Computed values

According to PET-OMat-S+D3(BJ) (machine-learned potential), rock-salt gallium(III) nitride (space group No. 225) ((111)-plane biaxial strain: -3%) has a volume of 9.1 Å³/atom. As measured, unstrained GaN (P63mc) has a volume of 11.52 Å³/atom (diffraction).
According to DFT (PBEsol), Ga$_2$Si$_2$O$_7$ (space group No. 227) has a volume of 8.7 Å³/atom.
At the DFT (PBEsol) level, BeZn$_4$Se$_3$Te$_2$ (space group No. 44) (uniaxially strained by -1% along [010]) shows a volume of 23.2 Å³/atom.
According to HSE06 hybrid DFT, Cu$_2$NiO$_2$ (space group No. 166) (remark: doubtful: it relaxed to a cell whose proportions differ from the given one's by over 8%) has a volume of 10.0 Å³/atom.
At the SevenNet-0 (machine-learned potential) level, AlScN$_2$ (space group No. 12) shows a volume of 10.2 Å³/atom.
At the HSE06 hybrid DFT level, Ba$_2$Bi$_2$O$_2$Te$_3$ (space group No. 12) shows a volume of 30.7 Å³/atom.
At the DFT (PBEsol) level, MgS (space group F-43m) shows a volume of 22.6 Å³/atom. Measurements on MgS (Fm-3m) find a volume of 17.61 Å³/atom (diffraction).
At the HSEsol+SOC level, AuInS$_4$ (space group No. 12) shows a volume of 20.3 Å³/atom.
At the SG4 level, CaLu$_2$SbN (space group No. 123) shows a volume of 20.5 Å³/atom.
At the DFT (PBEsol) level, GaIn3As4 (space group P-3m1) shows a volume of 21.8 Å³/atom.
At the HSE12 level, TlNaTeBr$_4$Cl$_2$ (space group No. 5) shows a volume of 36.2 Å³/atom.
According to HSE06 hybrid DFT, GaAl$_2$P$_3$ (space group No. 44) has a volume of 20.4 Å³/atom.
At the r2SCAN meta-GGA level, CsLaSTe (space group No. 160) shows a volume of 37.9 Å³/atom.
According to PBEsol+U, Mg$_2$CdZnO$_4$ (space group No. 111) has a volume of 12.8 Å³/atom.
At the PBE0-1/3 level, GaAl$_3$Sb$_3$As (space group No. 25) ((100)-plane biaxial strain: -0.75%) shows a volume of 27.0 Å³/atom.
At the DFT (PBEsol) level, La$_2$Pt$_2$Mg (space group No. 12) shows a volume of 23.1 Å³/atom.
At the r²SCAN+D3(BJ) level, Hf2SnS3Se3 (space group P3m1) (-1.5% biaxial strain in the (0001) plane) shows a volume of 23.4 Å³/atom.
At the r²SCAN+rVV10 level, SnGe$_3$Se$_3$Te (space group No. 6) ((001)-plane biaxial strain: -1.6%) shows a volume of 25.3 Å³/atom.
According to HSE06 hybrid DFT, YFe2GeSi (space group I4mm) (+1.5% biaxial strain in the (001) plane) (remark: doubtful: it relaxed to a cell whose proportions differ from the given one's by over 8%) has a volume of 16.9 Å³/atom.
At the r2SCAN meta-GGA level, SrCaZn$_4$Bi$_4$ (space group No. 12) shows a volume of 28.3 Å³/atom.
At the BEEF-vdW level, kesterite-type copper zinc tin sulfide ((001)-plane biaxial strain: -1.2%) shows a volume of 20.7 Å³/atom. In experiments on unstrained Cu2ZnSnS4 (I-4), the volume is 20.02 Å³/atom (293 K, diffraction).
At the BEEF-vdW level, Rh$_6$ZnAgGa$_4$ (space group No. 139) shows a volume of 14.5 Å³/atom.
At the r2SCAN meta-GGA level, Ag$_2$SnTeO$_6$ (space group No. 146) shows a volume of 13.9 Å³/atom.
At the r2SCAN meta-GGA level, Rb$_2$ZrClI$_3$Br$_2$ (space group No. 8) (uniaxially strained by +1% along [001]) shows a volume of 39.4 Å³/atom.
According to r2SCAN meta-GGA, BaSr2Al3Sn3H3 (space group R3) has a volume of 23.2 Å³/atom.
According to DFT (PBEsol), MgZrNi$_4$ (space group No. 216) has a volume of 13.0 Å³/atom.
At the MACE-MPA-0 (machine-learned potential) level, MgYIr$_2$Ga$_2$ (space group No. 164) ((0001)-plane biaxial strain: +1%) shows a volume of 18.1 Å³/atom.
According to DFT-LDA, Pb$_4$SSe$_2$Te (space group No. 123) ((001)-plane biaxial strain: -1%) has a volume of 27.2 Å³/atom.
At the r2SCAN meta-GGA level, ZrTiAu (space group No. 107) shows a volume of 19.0 Å³/atom.
According to DFT (PBEsol), Hg$_3$SbI$_3$ (space group No. 6) has a volume of 37.5 Å³/atom.
According to MACE-MPA-0 (machine-learned potential), CaY2SnO6 (space group R3) has a volume of 14.4 Å³/atom.
At the MACE-MPA-0 (machine-learned potential) level, TaRu$_2$Al (space group No. 119) shows a volume of 14.9 Å³/atom.